Calculated properties

Nb2WMo2 [C2/m], (001) surface, 8.2 Å film | revPBE (remark: doubtful: it includes the strain energy of another functional's geometry) | E_surf 2.89 J/m2
LaLu5ScAlO12 [Cm] | DFT-PBEsol (remark: doubtful: the cell and its end members may not have kept one structure) | alloy formation enthalpy from the Cm parent compounds LaLu₅Al₂O₁₂ and LaLu₅Sc₂O₁₂ 22.89 meV per atom
Ni₁₂Fe₃Mn [P4/mmm], substitutional Co impurity at the Ni site (Co_Ni) (site 2 of 5), 4.17% Co doping | DFT-PBEsol | a-axis lattice constant 3.487 Å | lattice parameter c 14.02 Å | average bond length at the dopant site (12 nearest neighbors) 2.486 Å | relative change in mean atomic volume -0.136 %
Y2Al5In [I4/mmm] | DFT-PBE | density of states within about 0.4 eV of the Fermi energy 0.357 states/eV per atom | G_H 55.74 GPa | modulus of elasticity (Hill average) 132.4 GPa | largest normal-mode wavenumber at the simulation cell's Brillouin-zone center 278.6 cm⁻¹ | alloy formation enthalpy from the Pm3̄m parent compounds YAl₃ and YIn₃ 32.80 meV per atom | ν_H 0.188
Cs₂O [R3̄m], (112̄0) surface, slab thickness = 6.4 Å | DFT-PBE | calculated minimum direct band gap 0.616 eV; vs experiment: bulk Cs2O (R-3m): smallest direct gap 2.2 eV (powder, 4.2 K, optical absorption)
InGaTe2 [R-3m], (11-20) surface, 6.4 Å film | DFT-r2SCAN | avg. NN distance r_NN 2.812 Å | slab thickness d between the centres of the outermost atoms 5.405 Å | minimum interatomic distance 2.530 Å
Ni₄Pt [C2/m] | DFT-r2SCAN | calculated energy band gap 0.00 eV
Nb₂TaP₃ [P6̄m2], (112̄0) surface, slab thickness = 8.3 Å | DFT-PBE | E_vac − E_F 4.09 eV